SrAgAs (P6̄m2, hexagonal)
functional: HSE06
C33: 85.20 GPa
C44: 19.14 GPa
Poisson's ratio (Voigt–Reuss–Hill average): 0.263
longitudinal wave velocity of the polycrystalline aggregate: 3.952 km s⁻¹
speed of sound (shear waves, polycrystal): 2.242 km s⁻¹
θD from elastic constants: 252.1 K
expt.: SrAgAs (P63/mmc): Debye temperature 220 K (single crystal, calorimetric, low-temperature Cp/T fit with T^3 and T^5 terms)

ScV₂Ga₄ (I4/mmm, tetragonal)
functional: PBEsol
C33: 250.5 GPa
C44: 88.60 GPa
Poisson's ratio (Voigt–Reuss–Hill average): 0.226
longitudinal wave velocity of the polycrystalline aggregate: 6.118 km s⁻¹
speed of sound (shear waves, polycrystal): 3.640 km s⁻¹
θD from elastic constants: 486.1 K

Zr₂Pd₂InP (I4̄2d, tetragonal)
functional: PBEsol
C33: 190.0 GPa
C44: 60.18 GPa
Poisson's ratio (Voigt–Reuss–Hill average): 0.330
longitudinal wave velocity of the polycrystalline aggregate: 5.184 km s⁻¹
speed of sound (shear waves, polycrystal): 2.610 km s⁻¹
θD from elastic constants: 324.6 K

zinc hexafluorogermanate (P3̄1c, trigonal)
functional: PBEsol
C33: 113.6 GPa
C44: 41.06 GPa
Poisson's ratio (Voigt–Reuss–Hill average): 0.189
longitudinal wave velocity of the polycrystalline aggregate: 4.365 km s⁻¹
speed of sound (shear waves, polycrystal): 2.704 km s⁻¹
θD from elastic constants: 391.3 K

chromium aluminum carbide MAX phase
functional: HSE06
C33: 398.6 GPa
C44: 177.0 GPa
Poisson's ratio (Voigt–Reuss–Hill average): 0.201
longitudinal wave velocity of the polycrystalline aggregate: 8.880 km s⁻¹
speed of sound (shear waves, polycrystal): 5.431 km s⁻¹
θD from elastic constants: 811.3 K
expt.: Poisson's ratio 0.2, longitudinal speed of sound 7550 m/s (211 MAX phase), transverse speed of sound 4.45 km/s (polycrystal, ultrasonic speeds of sound), Debye temperature 673 K (211 MAX phase, calorimetric)

AgNi2SbTe4 (I-42m)
functional: PBEsol
C33: 71.69 GPa
C44: 10.47 GPa
Poisson's ratio (Voigt–Reuss–Hill average): 0.424
longitudinal wave velocity of the polycrystalline aggregate: 3.346 km s⁻¹
speed of sound (shear waves, polycrystal): 1.214 km s⁻¹
θD from elastic constants: 136.4 K

Mg₃Al₂S₆ (R3, rhombohedral), on the lattice of Mg3Al2Se6
functional: HSE06
C33: 61.73 GPa
C44: 19.52 GPa
Poisson's ratio (Voigt–Reuss–Hill average): 0.189
longitudinal wave velocity of the polycrystalline aggregate: 5.593 km s⁻¹
speed of sound (shear waves, polycrystal): 3.465 km s⁻¹
θD from elastic constants: 381.6 K

lithium disulfide (P6₃/mmc, hexagonal)
functional: PBEsol+D3(BJ)
C33: 125.5 GPa
C44: 19.97 GPa
Poisson's ratio (Voigt–Reuss–Hill average): 0.270
longitudinal wave velocity of the polycrystalline aggregate: 6.067 km s⁻¹
speed of sound (shear waves, polycrystal): 3.407 km s⁻¹
θD from elastic constants: 456.2 K

Zr₂RuNiBi₂ (I4̄2d, tetragonal)
functional: HSE06
C33: 228.4 GPa
C44: 59.46 GPa
Poisson's ratio (Voigt–Reuss–Hill average): 0.290
longitudinal wave velocity of the polycrystalline aggregate: 4.636 km s⁻¹
speed of sound (shear waves, polycrystal): 2.522 km s⁻¹
θD from elastic constants: 304.5 K

AgCu₂AsSe₄ (P4̄2m, tetragonal)
functional: PBEsol
C33: 52.01 GPa
C44: 18.63 GPa
Poisson's ratio (Voigt–Reuss–Hill average): 0.344
longitudinal wave velocity of the polycrystalline aggregate: 3.145 km s⁻¹
θD from elastic constants: 189.2 K

LaPd₂Zn₂ (I4/mmm, tetragonal)
functional: HSE06
C33: 116.3 GPa
C44: 21.92 GPa
Poisson's ratio (Voigt–Reuss–Hill average): 0.411
longitudinal wave velocity of the polycrystalline aggregate: 3.718 km s⁻¹
speed of sound (shear waves, polycrystal): 1.443 km s⁻¹
θD from elastic constants: 180.4 K

Nb₄W₂RuCu (R3̄m, rhombohedral)
functional: r²SCAN
C33: 349.6 GPa
C44: 79.66 GPa
Poisson's ratio (Voigt–Reuss–Hill average): 0.335
longitudinal wave velocity of the polycrystalline aggregate: 5.376 km s⁻¹
speed of sound (shear waves, polycrystal): 2.678 km s⁻¹
θD from elastic constants: 353.5 K

InB₂NSb₂ (P3m1, trigonal)
functional: r²SCAN
C33: 223.8 GPa
C44: 48.22 GPa
Poisson's ratio (Voigt–Reuss–Hill average): 0.233
longitudinal wave velocity of the polycrystalline aggregate: 5.444 km s⁻¹
speed of sound (shear waves, polycrystal): 3.211 km s⁻¹
θD from elastic constants: 406.9 K

MgSc2CSn (P4/mmm)
functional: BEEF-vdW
C33: 166.4 GPa
C44: 75.14 GPa
Poisson's ratio (Voigt–Reuss–Hill average): 0.171
longitudinal wave velocity of the polycrystalline aggregate: 6.561 km s⁻¹
speed of sound (shear waves, polycrystal): 4.134 km s⁻¹
θD from elastic constants: 513.9 K

HfMn2As2 (I4/mmm), on the lattice of HfMn2P2
functional: HSE06
C33: 511.5 GPa
C44: 108.3 GPa
Poisson's ratio (Voigt–Reuss–Hill average): 0.365
longitudinal wave velocity of the polycrystalline aggregate: 6.423 km s⁻¹
speed of sound (shear waves, polycrystal): 2.962 km s⁻¹
θD from elastic constants: 425.7 K

lithium orthoniobate (I4̄2m, tetragonal)
functional: PBEsol
C33: 85.75 GPa
C44: 46.93 GPa
Poisson's ratio (Voigt–Reuss–Hill average): 0.290
longitudinal wave velocity of the polycrystalline aggregate: 5.711 km s⁻¹
speed of sound (shear waves, polycrystal): 3.108 km s⁻¹
θD from elastic constants: 459.8 K

Y₂AgZn₄Ga₃ (P4̄m2, tetragonal)
functional: PBEsol
C33: 143.9 GPa
C44: 47.14 GPa
Poisson's ratio (Voigt–Reuss–Hill average): 0.293
longitudinal wave velocity of the polycrystalline aggregate: 4.588 km s⁻¹
speed of sound (shear waves, polycrystal): 2.481 km s⁻¹
θD from elastic constants: 315.6 K

Y₃P₂ (R3̄m, rhombohedral)
functional: PBEsol
C33: 111.9 GPa
C44: 11.06 GPa
Poisson's ratio (Voigt–Reuss–Hill average): 0.335
longitudinal wave velocity of the polycrystalline aggregate: 4.634 km s⁻¹
speed of sound (shear waves, polycrystal): 2.308 km s⁻¹
θD from elastic constants: 262.6 K

Ti₆CoCu (I4/mmm, tetragonal)
functional: HSE06
C33: 188.8 GPa
C44: 93.83 GPa
Poisson's ratio (Voigt–Reuss–Hill average): 0.281
longitudinal wave velocity of the polycrystalline aggregate: 6.523 km s⁻¹
speed of sound (shear waves, polycrystal): 3.598 km s⁻¹
θD from elastic constants: 481.5 K

Zr₆WPd (I4/mmm, tetragonal)
functional: r²SCAN
C33: 140.6 GPa
C44: 44.26 GPa
Poisson's ratio (Voigt–Reuss–Hill average): 0.336
longitudinal wave velocity of the polycrystalline aggregate: 4.499 km s⁻¹
speed of sound (shear waves, polycrystal): 2.234 km s⁻¹
θD from elastic constants: 271.2 K

Zr6VSb2 (P-62m)
functional: r²SCAN
C33: 143.0 GPa
C44: 74.01 GPa
Poisson's ratio (Voigt–Reuss–Hill average): 0.342
longitudinal wave velocity of the polycrystalline aggregate: 4.806 km s⁻¹
speed of sound (shear waves, polycrystal): 2.357 km s⁻¹
θD from elastic constants: 281.9 K

CePdAs₂ (P4/nmm, tetragonal)
functional: PBEsol
C33: 154.2 GPa
C44: 57.28 GPa
Poisson's ratio (Voigt–Reuss–Hill average): 0.291
longitudinal wave velocity of the polycrystalline aggregate: 4.556 km s⁻¹
speed of sound (shear waves, polycrystal): 2.474 km s⁻¹
θD from elastic constants: 306.2 K

BiSO (I4/mmm, tetragonal)
functional: PBEsol
C33: 115.7 GPa
C44: 2.07 GPa
Poisson's ratio (Voigt–Reuss–Hill average): 0.396

RbMgCuTe₂ (I4̄m2, tetragonal)
functional: AM05
C33: 33.41 GPa
C44: 8.86 GPa
Poisson's ratio (Voigt–Reuss–Hill average): 0.279
longitudinal wave velocity of the polycrystalline aggregate: 2.799 km s⁻¹
speed of sound (shear waves, polycrystal): 1.550 km s⁻¹
θD from elastic constants: 166.1 K

carbon dioxide (P4₂/mnm, tetragonal), at 4 GPa
functional: LDA
C33: 58.58 GPa
C44: 24.13 GPa
Poisson's ratio (Voigt–Reuss–Hill average): 0.335
expt.: CO2 (Pa-3) at ambient pressure: Poisson's ratio 0.26 (80 K)

Sc2CuAl3 (P3m1), on the lattice of Sc2CuGa3
functional: HSE06
C33: 133.1 GPa
C44: 86.96 GPa
Poisson's ratio (Voigt–Reuss–Hill average): 0.208
longitudinal wave velocity of the polycrystalline aggregate: 7.255 km s⁻¹
speed of sound (shear waves, polycrystal): 4.407 km s⁻¹
θD from elastic constants: 559.4 K

SnS2 (P42/nmc)
functional: r2SCAN+D3(BJ)
C33: 24.08 GPa
C44: 12.49 GPa
Poisson's ratio (Voigt–Reuss–Hill average): 0.281

Pu3Ga (P4mm)
functional: PBEsol
C33: 87.66 GPa
C44: 45.29 GPa
largest single-site spin moment (m_max): 3.576 μB
Poisson's ratio (Voigt–Reuss–Hill average): 0.342
longitudinal wave velocity of the polycrystalline aggregate: 2.812 km s⁻¹
speed of sound (shear waves, polycrystal): 1.377 km s⁻¹

MgCdHg₂Te₄ (I4̄2m, tetragonal)
functional: PBEsol
C33: 50.08 GPa
C44: 18.51 GPa
Poisson's ratio (Voigt–Reuss–Hill average): 0.352
longitudinal wave velocity of the polycrystalline aggregate: 3.014 km s⁻¹
speed of sound (shear waves, polycrystal): 1.442 km s⁻¹
θD from elastic constants: 148.7 K

hexagonal dichromium nitride
functional: r²SCAN
C33: 432.6 GPa
C44: 176.8 GPa
Poisson's ratio (Voigt–Reuss–Hill average): 0.290
longitudinal wave velocity of the polycrystalline aggregate: 8.627 km s⁻¹
speed of sound (shear waves, polycrystal): 4.688 km s⁻¹
θD from elastic constants: 736.0 K

TaNi6Sb (P4/mmm)
functional: r²SCAN
C33: 276.0 GPa
C44: 84.41 GPa
Poisson's ratio (Voigt–Reuss–Hill average): 0.325
longitudinal wave velocity of the polycrystalline aggregate: 5.339 km s⁻¹
speed of sound (shear waves, polycrystal): 2.716 km s⁻¹
θD from elastic constants: 392.3 K

TiPdGe (P6̄m2, hexagonal)
functional: HSE06
C33: 259.5 GPa
C44: 55.59 GPa
Poisson's ratio (Voigt–Reuss–Hill average): 0.323
longitudinal wave velocity of the polycrystalline aggregate: 5.546 km s⁻¹
speed of sound (shear waves, polycrystal): 2.833 km s⁻¹
θD from elastic constants: 381.4 K